compound, space group, case, functional, remark, result, expt.
layered hexagonal (held flat) Al0.83Sc0.17N with La on 12.5% of the cation sites, -, "stress-free, one quasi-random Al34Sc8La6N48 cell", LDA, not checked against measurements, cell parameter a 3.492 Å; lattice constant c 4.290 Å, -
Li2RhGa, #216, -, PBEsol, -, unit-cell edge length a 5.915 Å, a = 6.032 Å